r2SCAN+rVV10 run on thallium indium aluminum selenide (Tl3In2AlSe6) in I4/mcm finished: elastic shear modulus = 17 GPa, Young's modulus = 43 GPa
r2SCAN+rVV10 run on zirconium carbide (Zr3C2) in P-3m1, non-spin-polarized finished: formation enthalpy = -0.86 eV per atom
r2SCAN run on hafnium tantalum nitride (HfTa2N4) in Cmcm, (023) slab finished: WF = 3.93 eV
r2SCAN run on SrMgPt in P4/nmm finished: atomic volume = 24.5 Å^3/atom
r2SCAN run on hafnium aluminum germanide (HfAl2Ge2) in P-3m1, (02-21) slab finished: E_surf = 0.85 J/m²
r2SCAN run on hexagonal magnesium boron nitride finished: crystallographic density Dx = 2.41 g/cm3, energy relative to competing phases = 16 meV per atom, crystal binding energy relative to isolated atoms = 4.71 eV per atom [experiment: density = 2.4 g/cm³ (hexagonal, Mg3BN3(I), low-pressure phase, calculated from lattice parameters)]
r2SCAN run on cesium hydrosulfide (CsSH) in Pnna, (001) slab (remark: about 0.3 eV more on a face of like energy) finished: ionization energy (IE) calculated with a semilocal XC functional = 4.48 eV, electron affinity Eea calculated with a semilocal XC functional = 0.55 eV
r2SCAN run on smithsonite (zinc carbonate) finished: formation enthalpy = -1.57 eV per atom [experiment: formation enthalpy = -812.78 kJ/mol (smithsonite, 298 K)]
r2SCAN+rVV10 run on GeAs2O7 in C2 finished: atomic volume = 11.5 Å^3/atom
r2SCAN run on Ti-Ga-Sn compound Ti15Ga5Sn4 in I4/mcm finished: formation enthalpy = -0.47 eV per atom
r2SCAN run on PbTiI6 in P-3m1 finished: r2SCAN electronic dielectric constant = 4.41
r2SCAN+rVV10 run on AlBMo MAB phase in Cmcm finished: atomic volume = 11.5 Å^3/atom [experiment: volume = 11.61 Å³/atom (diffraction)]